crystal & symmetry & case & functional & result & observed \\
\hline
sodium mercury zinc bromide Na$_{2}$HgZnBr$_{4}$ & I$\bar{4}$2m & - & G0W0@HSE06 & min. E$_{g}$^dir (G0W0, HSE06 start) 5.97 eV; excess of the smallest direct quasiparticle bandgap over the fundamental one in one-shot GW from HSE06 0.58 eV & - \\
calcite-type AlBO$_{3}$ & R$\bar{3}$c & compare: mixture & LDA & volume in the local-density approximation 7.71 Å^3/atom; LDA-calculated formation enthalpy ΔH$_{f}$ at 0 K -3.085 eV atom⁻¹ & volume = 7.91 Å³/atom (diffraction) \\